{"compound": "BaGd₂Se₃", "space_group": "C2/m, #12", "system": "(100) in-plane biaxial strain of +1.6%", "method": "DFT (PBEsol)", "unit cell dimension a [Å]": 7.162, "lattice parameter b [Å]": 4.252, "cell parameter along the c axis [Å]": 10.77, "mass per unit volume [g/cc]": 6.976, "mean nearest-neighbor separation [Å]": 2.958, "distance from barium to the closest atom in its first coordination shell [Å]": 3.212}
{"compound": "MgZnSe2", "space_group": "Pmc21", "method": "HSE06 hybrid DFT", "unit cell dimension a [Å]": 4.114, "lattice parameter b [Å]": 7.151, "cell parameter along the c axis [Å]": 6.719, "mass per unit volume [g/cc]": 4.161, "mean nearest-neighbor separation [Å]": 2.494}
{"compound": "K₃AsP₂", "space_group": "C2/c, #15", "system": "-0.8% [100] uniaxial strain", "method": "DFT (PBEsol)", "unit cell dimension a [Å]": 9.568, "lattice parameter b [Å]": 9.656, "cell parameter along the c axis [Å]": 9.012, "mass per unit volume [g/cc]": 2.182, "mean nearest-neighbor separation [Å]": 2.741, "distance from potassium to the closest atom in its first coordination shell [Å]": 3.256}
{"compound": "rhombohedral S", "space_group": "R-3", "system": "at 1 GPa", "method": "HSE06+D3", "unit cell dimension a [Å]": 10.65, "cell parameter along the c axis [Å]": 4.251, "mass per unit volume [g/cc]": 2.294, "mean nearest-neighbor separation [Å]": 2.042, "distance from sulfur to the closest atom in its first coordination shell [Å]": 2.042, "longest center-to-vertex distance in the S coordination polyhedron [Å]": 2.042, "experimental value": "S (epsilon rhombohedral (S6 rings), R-3) at ambient pressure: density = 2.14 g/cm³; S (rhombohedral S6, R-3) at ambient pressure: a = 10.818, c = 4.28 Å (hexagonal axes)"}
{"compound": "Zr₃Fe₂Cu", "space_group": "Cmmm, #65", "method": "r2SCAN meta-GGA", "unit cell dimension a [Å]": 4.542, "lattice parameter b [Å]": 13.58, "cell parameter along the c axis [Å]": 3.154, "mass per unit volume [g/cc]": 7.663, "mean nearest-neighbor separation [Å]": 2.730, "distance from copper to the closest atom in its first coordination shell [Å]": 2.765}
{"compound": "C₂H₁₈CdN₂O₁₂S₂", "space_group": "P1̄, #2", "method": "rVV10", "unit cell dimension a [Å]": 6.946, "lattice parameter b [Å]": 7.255, "cell parameter along the c axis [Å]": 7.406, "mass per unit volume [g/cc]": 2.174, "mean nearest-neighbor separation [Å]": 1.195, "distance from cadmium to the closest atom in its first coordination shell [Å]": 2.313, "experimental value": "a = 6.911, b = 7.306, c = 7.363 Å (single crystal, 293 K, single-crystal X-ray diffraction, on the paper's own axes)"}
{"compound": "Ag4CuNiSn2", "space_group": "Pm", "system": "-0.5% uniaxial strain along [100]", "method": "r2SCAN meta-GGA", "unit cell dimension a [Å]": 5.212, "lattice parameter b [Å]": 4.532, "cell parameter along the c axis [Å]": 5.793, "mass per unit volume [g/cc]": 9.620, "mean nearest-neighbor separation [Å]": 2.695, "distance from copper to the closest atom in its first coordination shell [Å]": 2.662}
{"compound": "RbZn₄As₃", "space_group": "P4/mmm, #123", "system": "(001) in-plane biaxial strain of +0.5%", "method": "DFT (PBEsol)", "unit cell dimension a [Å]": 4.155, "cell parameter along the c axis [Å]": 10.17, "mass per unit volume [g/cc]": 5.405, "mean nearest-neighbor separation [Å]": 2.649, "distance from arsenic to the closest atom in its first coordination shell [Å]": 2.492, "longest center-to-vertex distance in the As coordination polyhedron [Å]": 2.627, "experimental value": "unstrained RbZn4As3 (P4/mmm): a = 4.171, c = 10.355 Å (200 K, diffraction)"}
{"compound": "PbZnTe₂", "space_group": "R3̄m, #166", "system": "pressure: 1.5 GPa", "method": "r2SCAN meta-GGA", "unit cell dimension a [Å]": 4.252, "cell parameter along the c axis [Å]": 21.45, "mass per unit volume [g/cc]": 7.829, "mean nearest-neighbor separation [Å]": 2.966}
{"compound": "ZrTiSe₄", "space_group": "P2/m, #10", "system": "-2% [010] uniaxial strain", "method": "r²SCAN+D3(BJ)", "unit cell dimension a [Å]": 6.114, "lattice parameter b [Å]": 3.596, "cell parameter along the c axis [Å]": 6.385, "mass per unit volume [g/cc]": 5.382, "mean nearest-neighbor separation [Å]": 2.583, "distance from selenium to the closest atom in its first coordination shell [Å]": 2.561}
{"compound": "Al₂BN₂Sb", "space_group": "P3m1, #156", "method": "r²SCAN+rVV10", "unit cell dimension a [Å]": 3.134, "cell parameter along the c axis [Å]": 18.78, "mass per unit volume [g/cc]": 4.461, "mean nearest-neighbor separation [Å]": 1.901}
{"compound": "Rh₂Pt₄In₇Sn", "space_group": "Pm, #6", "method": "r2SCAN meta-GGA", "unit cell dimension a [Å]": 7.211, "lattice parameter b [Å]": 4.185, "cell parameter along the c axis [Å]": 9.957, "mass per unit volume [g/cc]": 10.87, "mean nearest-neighbor separation [Å]": 2.696, "β (conventional cell) [°]": 104.0}
{"compound": "GeFe₂O₄", "space_group": "Fd3̄m, #227", "method": "r2SCAN meta-GGA", "unit cell dimension a [Å]": 8.386, "mass per unit volume [g/cc]": 5.593, "mean nearest-neighbor separation [Å]": 1.877, "distance from iron to the closest atom in its first coordination shell [Å]": 2.116, "longest center-to-vertex distance in the Fe coordination polyhedron [Å]": 2.116, "experimental value": "a = 8.411 Å (spinel, normal spinel), density = 5.55 g/cm³ (spinel)"}
{"compound": "Zr₂IrNi₃Si₄", "space_group": "P4̄m2, #115", "system": "(001) in-plane biaxial strain of +1%", "method": "r2SCAN meta-GGA", "unit cell dimension a [Å]": 3.884, "cell parameter along the c axis [Å]": 9.326, "mass per unit volume [g/cc]": 7.826, "mean nearest-neighbor separation [Å]": 2.391, "distance from zirconium to the closest atom in its first coordination shell [Å]": 2.955, "longest center-to-vertex distance in the Zr coordination polyhedron [Å]": 3.353}
{"compound": "Pt₂PdMn₃", "space_group": "P3m1, #156", "system": "without spin polarization", "method": "DFT (PBEsol)", "unit cell dimension a [Å]": 2.637, "cell parameter along the c axis [Å]": 12.75, "mass per unit volume [g/cc]": 14.30, "mean nearest-neighbor separation [Å]": 2.507}
{"compound": "LuZnPO", "space_group": "R-3m", "system": "-1.2% uniaxial strain along [0001]", "method": "HSE06 hybrid DFT", "unit cell dimension a [Å]": 3.854, "cell parameter along the c axis [Å]": 29.66, "mass per unit volume [g/cc]": 7.504, "mean nearest-neighbor separation [Å]": 2.274, "distance from oxygen to the closest atom in its first coordination shell [Å]": 2.192, "longest center-to-vertex distance in the O coordination polyhedron [Å]": 2.288}
{"compound": "chalcopyrite AgAlTe₂", "method": "HSE06 hybrid DFT", "unit cell dimension a [Å]": 6.380, "cell parameter along the c axis [Å]": 12.10, "mass per unit volume [g/cc]": 5.260, "mean nearest-neighbor separation [Å]": 2.675, "distance from aluminum to the closest atom in its first coordination shell [Å]": 2.630, "longest center-to-vertex distance in the Al coordination polyhedron [Å]": 2.630, "experimental value": "a = 6.309, c = 11.85 Å (chalcopyrite, 298 K)"}
{"compound": "TaNb₂VO₁₀", "space_group": "Cm, #8", "system": "pressure: 6 GPa", "method": "r2SCAN meta-GGA", "unit cell dimension a [Å]": 7.473, "lattice parameter b [Å]": 7.369, "cell parameter along the c axis [Å]": 6.944, "mass per unit volume [g/cc]": 5.535, "mean nearest-neighbor separation [Å]": 1.847, "distance from niobium to the closest atom in its first coordination shell [Å]": 1.885}
{"compound": "Bi4Se7S", "space_group": "Cm", "system": "-2.4% uniaxial strain along [010]", "method": "r²SCAN+D3(BJ)", "unit cell dimension a [Å]": 16.81, "lattice parameter b [Å]": 4.043, "cell parameter along the c axis [Å]": 12.09, "mass per unit volume [g/cc]": 7.264, "mean nearest-neighbor separation [Å]": 2.588, "distance from selenium to the closest atom in its first coordination shell [Å]": 2.351}
{"compound": "HfTi₂N₃", "space_group": "C2/m, #12", "system": "(010) in-plane biaxial strain of -0.5%", "method": "r2SCAN meta-GGA", "unit cell dimension a [Å]": 9.666, "lattice parameter b [Å]": 4.357, "cell parameter along the c axis [Å]": 6.129, "mass per unit volume [g/cc]": 8.566, "mean nearest-neighbor separation [Å]": 2.109, "distance from titanium to the closest atom in its first coordination shell [Å]": 2.063}
{"compound": "PdCoNiAuIn₆", "space_group": "Pm, #6", "system": "(001) in-plane biaxial strain of +3%", "method": "r2SCAN meta-GGA", "unit cell dimension a [Å]": 5.660, "lattice parameter b [Å]": 4.638, "cell parameter along the c axis [Å]": 7.614, "mass per unit volume [g/cc]": 9.222, "mean nearest-neighbor separation [Å]": 2.722, "distance from indium to the closest atom in its first coordination shell [Å]": 2.673}
{"compound": "CaMgTi₄O₁₀", "space_group": "Amm2, #38", "system": "-0.5% [001] uniaxial strain", "method": "HSE06 hybrid DFT", "unit cell dimension a [Å]": 11.44, "lattice parameter b [Å]": 3.725, "cell parameter along the c axis [Å]": 10.42, "mass per unit volume [g/cc]": 3.112, "mean nearest-neighbor separation [Å]": 1.831, "distance from oxygen to the closest atom in its first coordination shell [Å]": 1.651}
{"compound": "In₇As₄Sb₃", "space_group": "R3, #146", "method": "r2SCAN meta-GGA", "unit cell dimension a [Å]": 11.78, "cell parameter along the c axis [Å]": 10.91, "mass per unit volume [g/cc]": 5.575, "mean nearest-neighbor separation [Å]": 2.690}
{"compound": "V₂Co₄PtGeSi₄", "space_group": "I4mm, #107", "system": "pressure: 10 GPa", "method": "r2SCAN meta-GGA", "unit cell dimension a [Å]": 3.751, "cell parameter along the c axis [Å]": 19.19, "mass per unit volume [g/cc]": 8.830, "mean nearest-neighbor separation [Å]": 2.384, "distance from platinum to the closest atom in its first coordination shell [Å]": 2.640, "longest center-to-vertex distance in the Pt coordination polyhedron [Å]": 2.688}
{"compound": "Ag₂YGaGeO₆", "space_group": "C2, #5", "method": "HSE06 hybrid DFT", "unit cell dimension a [Å]": 5.351, "lattice parameter b [Å]": 9.333, "cell parameter along the c axis [Å]": 6.355, "mass per unit volume [g/cc]": 5.771, "mean nearest-neighbor separation [Å]": 1.984, "β (conventional cell) [°]": 100.1}
{"compound": "Hf₂Nb₃MoN₆", "space_group": "Amm2, #38", "system": "(001) in-plane biaxial strain of -2%", "method": "r2SCAN meta-GGA", "unit cell dimension a [Å]": 5.464, "lattice parameter b [Å]": 2.943, "cell parameter along the c axis [Å]": 15.76, "mass per unit volume [g/cc]": 10.69, "mean nearest-neighbor separation [Å]": 2.177, "distance from hafnium to the closest atom in its first coordination shell [Å]": 2.210}
{"compound": "Ag₂S₃", "space_group": "Fdd2, #43", "method": "DFT (PBEsol)", "unit cell dimension a [Å]": 12.06, "lattice parameter b [Å]": 16.36, "cell parameter along the c axis [Å]": 4.518, "mass per unit volume [g/cc]": 4.648, "mean nearest-neighbor separation [Å]": 2.223}
{"compound": "VSiC₂", "space_group": "P3m1, #156", "system": "+1% [112̄0] uniaxial strain", "method": "r2SCAN meta-GGA", "unit cell dimension a [Å]": 3.114, "cell parameter along the c axis [Å]": 15.56, "mass per unit volume [g/cc]": 3.905, "mean nearest-neighbor separation [Å]": 1.901, "distance from vanadium to the closest atom in its first coordination shell [Å]": 1.907, "longest center-to-vertex distance in the V coordination polyhedron [Å]": 2.037}
{"compound": "LaScPtNiZn₄", "space_group": "Amm2, #38", "method": "r2SCAN meta-GGA", "unit cell dimension a [Å]": 7.538, "lattice parameter b [Å]": 3.937, "cell parameter along the c axis [Å]": 9.621, "mass per unit volume [g/cc]": 8.132, "mean nearest-neighbor separation [Å]": 2.541}
{"compound": "CrMnRh₄Al₂", "space_group": "P4/mmm, #123", "method": "DFT (PBEsol)", "unit cell dimension a [Å]": 4.205, "cell parameter along the c axis [Å]": 5.999, "mass per unit volume [g/cc]": 8.963, "mean nearest-neighbor separation [Å]": 2.578}
{"compound": "Ge₅Se₅S", "space_group": "Cm, #8", "method": "DFT (PBEsol)", "unit cell dimension a [Å]": 6.611, "lattice parameter b [Å]": 11.39, "cell parameter along the c axis [Å]": 6.703, "mass per unit volume [g/cc]": 5.523, "mean nearest-neighbor separation [Å]": 2.587, "β (conventional cell) [°]": 109.7}
{"compound": "C4F6", "space_group": "R-3m", "system": "at 3 GPa", "method": "HSE06+D3", "unit cell dimension a [Å]": 7.213, "cell parameter along the c axis [Å]": 7.684, "mass per unit volume [g/cc]": 2.332, "mean nearest-neighbor separation [Å]": 1.309, "distance from carbon to the closest atom in its first coordination shell [Å]": 1.188, "longest center-to-vertex distance in the C coordination polyhedron [Å]": 1.450}